Within DFT-HSE06, MgSnP$_{2}$O$_{8}$ (space group No. 12) (-1.5% (100) biaxial strain, out-of-plane dimension fixed) is found to have a theoretical E$_{g}$ of 5.05 eV.
Within DFT-HSE06, HfTa$_{3}$Nb$_{4}$ (space group No. 123) is found to have a theoretical E$_{g}$ of 0.00 eV.
TiSi3O8 (space group C2/m) was studied in revTPSS, where its theoretical E$_{g}$ equals 1.86 eV.
GaAl$_{2}$P$_{2}$As (space group No. 156) (under uniaxial strain of -1% in the [11$\bar{2}$0] direction) was studied in DFT-HSE06, where its theoretical E$_{g}$ equals 2.01 eV.
Sr$_{2}$Li$_{2}$CoO$_{2}$S$_{2}$ (space group No. 139) (under uniaxial strain of -0.75% in the [001] direction) was studied in DFT-HSE06, where its theoretical E$_{g}$ equals 0.00 eV.
Within DSH, LuFCl2 (space group C2/c) is found to have a theoretical E$_{g}$ of 8.03 eV.
ZrSn$_{2}$S$_{2}$Se$_{4}$ (space group No. 156) (under uniaxial strain of -2.4% in the [0001] direction) was studied in r2SCAN+D3(BJ), where its theoretical E$_{g}$ equals 0.84 eV.
YScCO (space group P63mc) (on the lattice of YAlCO) was studied in DFT-HSE06, where its theoretical E$_{g}$ equals 2.52 eV.
Ba2N2Te (space group C2/m) was studied in r2SCAN+D3(BJ)-ATM, where its theoretical E$_{g}$ equals 0.00 eV.
Within DFT-HSE06, Ba$_{2}$CdB$_{2}$O$_{6}$ (space group No. 12) (under uniaxial strain of +1% in the [010] direction) is found to have a theoretical E$_{g}$ of 5.07 eV.
Ti$_{4}$AlGe (space group No. 97) was studied in SCAN+rVV10, where its theoretical E$_{g}$ equals 0.00 eV.
Zr$_{2}$Ta$_{2}$Pt (space group No. 139) was studied in DFT-HSE06, where its theoretical E$_{g}$ equals 0.00 eV.
Lu$_{3}$GeS$_{2}$ (space group No. 164) (fixed Sc$_{3}$GeS$_{2}$ cell) was studied in DFT (LDA), where its theoretical E$_{g}$ equals 0.00 eV.
Within DFT-HSE06, Au$_{2}$GaAlO$_{4}$ (space group No. 51) is found to have a theoretical E$_{g}$ of 1.45 eV.
YPdAuAg (space group No. 119) was studied in HSE12s, where its theoretical E$_{g}$ equals 0.00 eV.
V$_{3}$C$_{2}$N (space group No. 71) (+1.5% (001) biaxial strain) was studied in DFT-HSE06, where its theoretical E$_{g}$ equals 0.00 eV.
Within DSH, MgAs2 (space group I4122) (+3.6% shear strain between [110] and [001]) is found to have a theoretical E$_{g}$ of 1.53 eV.
Li$_{3}$InAl$_{2}$S$_{6}$ (space group No. 82) was studied in DFT-r2SCAN, where its theoretical E$_{g}$ equals 3.65 eV.
Within r2SCAN+D3(BJ), AgZnCl3 (space group Cmc21) is found to have a theoretical E$_{g}$ of 2.90 eV.
Within DFT-HSE06, Ni2AuSn (space group Cmcm) is found to have a theoretical E$_{g}$ of 0.00 eV.
Ca$_{2}$SSe (space group No. 160) was studied in DFT-HSE06, where its theoretical E$_{g}$ equals 3.15 eV.
RbNbS$_{3}$ (space group No. 38) (fixed KNbS$_{3}$ cell) was studied in DFT-HSE06, where its theoretical E$_{g}$ equals 0.42 eV.
Ga$_{2}$AlN$_{3}$ (space group No. 119) (under uniaxial strain of -1.6% in the [110] direction) was studied in LC-ωPBE, where its theoretical E$_{g}$ equals 9.38 eV. In the lab, Ga2AlN3 (alloy, P63mc) shows a band gap of 4.09 eV (film, photoluminescence peak).
Ga7P6Sb (space group R3m) (on the lattice of In7P6Sb) was studied in HISS, where its theoretical E$_{g}$ equals 0.00 eV.
Within DFT-HSE06, Nb$_{2}$Pt (space group No. 140) (-0.8% (001) biaxial strain) is found to have a theoretical E$_{g}$ of 0.00 eV. As measured, unstrained Nb2Pt (P42/mnm) has a band gap of 0 eV (a metal, no gap).
Within r2SCAN+D3(BJ)-ATM, chalcostibite CuSbS$_{2}$ (-2.4% (001) biaxial strain, out-of-plane dimension fixed) is found to have a theoretical E$_{g}$ of 1.01 eV. When unstrained CuSbS2 (Pnma) is measured, the band gap is 1.5 eV.
Within HISS, monoclinic ordered Sr$_{0.5}$Ca$_{0.5}$InSn$_{4}$ (space group C2/m, No. 12) is found to have a theoretical E$_{g}$ of 0.00 eV.
Ca$_{2}$SiSe$_{4}$ (space group No. 40) was studied in DFT-HSE06, where its theoretical E$_{g}$ equals 3.30 eV.
Ti$_{2}$GeSi (space group No. 38) was studied in DFT-HSE06, where its theoretical E$_{g}$ equals 0.00 eV.
CsIO$_{3}$ (space group No. 160) was studied in r2SCAN+D3(BJ)-ATM, where its theoretical E$_{g}$ equals 3.43 eV. In the lab, CsIO3 (R3m) shows a band gap of 4.2 eV (powder).
Cd$_{6}$ZnSe$_{7}$ (space group No. 160) was studied in DFT-r2SCAN, where its theoretical E$_{g}$ equals 1.06 eV.
Within HISS, SrNbO$_{3}$ (space group No. 167) is found to have a theoretical E$_{g}$ of 0.00 eV.